Computed values

Formula; Symmetry; System; Theory; Remark; Volume per atom [Å3/atom]; observed
orthorhombic TaLaO4; -; +1.2% biaxial strain in the (001) plane; PET-OMAD-S+D3(BJ) (machine-learned potential); -; 14.0; unstrained TaLaO4 (Cmc21): volume = 13.63 Å³/atom (diffraction)
Ca2NbSnO6; I4/m; at 7.5 GPa; r2SCAN; -; 12.2; -
SiC7; P-43m; +0.8% biaxial strain in the (001) plane; PBE; -; 7.0; -
Fe4Co5Pd; Cmmm; -; EAM (force field); -; 11.7; -
TaSTe; F-43m; -; PBE; -; 25.0; -
cubic GeSe; -; -; PBE+SOC; -; 22.7; GeSe (Pnma): volume = 22.57 Å³/atom (diffraction)
Zr4CAs4; I4/mmm; -3.6% biaxial strain in the (001) plane; PET-OMat-S (machine-learned potential); -; 25.6; -
Ge3As4; Fd-3m; -; PBE; -; 23.1; -
Al2BaB2O7; R32; +1.5% biaxial strain in the (0001) plane; PBEsol; -; 15.0; -
GeHg2SnO5; P3m1; at 4.5 GPa; PBE+D3(BJ); -; 13.6; -
Sb2POF; P4/nmm; -; LDA; -; 16.8; -
HgZnSeTe; R3m; -3% biaxial strain in the (10-10) plane; PET-MAD-S 1.6 (machine-learned potential); -; 28.1; -
AlGa3Sb4; Pmm2; -; CHGNet 0.3.0 (machine-learned potential); -; 29.8; -
BiZnF6; R-3; -1.2% uniaxial strain along [0001]; PET-MAD-S 1.6 (machine-learned potential); doubtful: it relaxed to a cell whose proportions differ from the given one's by over 8%; 14.6; -
Si7Ge3Sn4; R3m; -; GFN1-xTB (tight binding); -; 25.4; -
Co3GdGe2; P-62m; -; PBE+U; -; 15.0; -
CSi3; P3m1; -; PBE; -; 14.9; -
As2Te2S; R3m; -; LDA; -; 23.8; -
CuNi3Sn2Bi; Cm; -; PET-OMat-S (machine-learned potential); -; 17.5; -
NiAs-type CuSn; -; +1% uniaxial strain along [0001]; PBEsol; -; 18.4; unstrained CuSn (P63/mmc): volume = 19.33 Å³/atom (diffraction)
wurtzite LiF; P63mc; -; LDA; -; 9.2; LiF (Fm-3m): volume = 8.17 Å³/atom (diffraction)
SnAuZnLi; F-43m; at 6 GPa; PBEsol; -; 16.1; -
VFeO4-II; -; -; PBE; -; 12.3; volume = 11.86 Å³/atom (diffraction)
ZnMgO2; Cmmm; -; r2SCAN; -; 12.3; -